FeMnNi9Pt (No. 99) | DFT-r2SCAN | volume 11 Å³/atom
AsLaMn (No. 38) | DFT-PBE | volume 23 Å³/atom
Bi3Sr5 (No. 193) | PET-OMAD-S (machine-learned potential) | volume 37 Å³/atom
Sb2Se2Te (No. 166), -1% biaxial strain in the (0001) plane | r2SCAN+rVV10 | volume 29 Å³/atom; vs expt.: unstrained Sb2Se2Te (R3m): volume = 28.79 Å³/atom (diffraction)
Al8As10GaIn (No. 8) | GFN1-xTB (tight binding) | volume 22 Å³/atom
MgO2Zn (No. 156) | PET-MAD-S 1.6 (machine-learned potential) | volume 12 Å³/atom
Ag2AlCu (No. 156), at 5 GPa | PET-MAD-S 1.6 (machine-learned potential) | volume 15 Å³/atom
Ge2Si2Ti3Zr (No. 6) | DFT-r2SCAN | volume 16 Å³/atom
GaK2NaP2 (No. 72), +1.5% uniaxial strain along [010] | PET-OMAD-S (machine-learned potential) | volume 25 Å³/atom; vs expt.: unstrained GaK2NaP2 (Ibam): volume = 25.56 Å³/atom (diffraction)
B8CrMo (No. 12), -0.8% uniaxial strain along [010] | DFT-PBEsol | volume 8 Å³/atom
Co3Ni3Pt2 (No. 99) | EAM (force field) | volume 12 Å³/atom
InAlPAs (Pmm2) | DFT-PBE | volume 25 Å³/atom
Mn2SeTe (No. 156) | DFT-PBE (remark: not the ground state) | volume 29 Å³/atom
AlCoMnTa (No. 216) | DFT-PBE | volume 13 Å³/atom
rock-salt ZrC (Fm-3m) | DFT-r2SCAN | volume 13 Å³/atom; vs expt.: volume = 12.98 Å³/atom (298 K, diffraction)
Ga2InO6Y (No. 146) | DFT-PBEsol | volume 11 Å³/atom
LaScO3 (P3m1), at 4 GPa | DFT-r2SCAN | volume 13 Å³/atom; vs expt.: LaScO3 (Pnma) at ambient pressure: volume = 13.31 Å³/atom (diffraction)
AsGa6P5 (No. 156) | PET-OMat-S (machine-learned potential) | volume 21 Å³/atom
Se10Ta3V (No. 38) | PET-MAD-S 1.6 (machine-learned potential) | volume 32 Å³/atom
HfSi4Ti2Zr (No. 6), +1% biaxial strain in the (010) plane | SevenNet-l3i5 (machine-learned potential) | volume 16 Å³/atom
CrSi2 (P6422) | DFT-r2SCAN | volume 12 Å³/atom; vs expt.: volume = 12.02 Å³/atom (diffraction)
10H-ZnS (P63mc) | Stillinger-Weber (force field) | volume 20 Å³/atom; vs expt.: volume = 19.76 Å³/atom (10-layer polytype, diffraction)
MoSi2-type Au2Al (I4/mmm) | DFT-r2SCAN | volume 16 Å³/atom
HfTe2 (P-3m1), -1% biaxial strain in the (0001) plane | PBE+D3(BJ) | volume 28 Å³/atom
TaZrC2 (P4/mmm) | MACE-MPA-0 (machine-learned potential) | volume 12 Å³/atom
InLuO8Ta2 (No. 3) | DFT-PBEsol | volume 12 Å³/atom
Al6InN8Sc (No. 166), +1% biaxial strain in the (0001) plane | PET-OMAD-S+D3(BJ) (machine-learned potential) | volume 9 Å³/atom
ScTlS2 (P63/mmc) | PET-OMAD-S (machine-learned potential) | volume 22 Å³/atom
KNaS6Ta2 (No. 123), at 8 GPa | r2SCAN+D3(BJ) | volume 21 Å³/atom
alpha-BeCl2 (Ibam), +3.6% biaxial strain in the (001) plane | rVV10 | volume 23 Å³/atom; vs expt.: unstrained BeCl2 (Ibam): volume = 22.58 Å³/atom (diffraction)
CoMo2S4 (No. 12) | GFN1-xTB (tight binding) | volume 16 Å³/atom; vs expt.: volume = 15.82 Å³/atom (diffraction)
Au4GeP4Pb (No. 38) | vdW-DF2 | volume 23 Å³/atom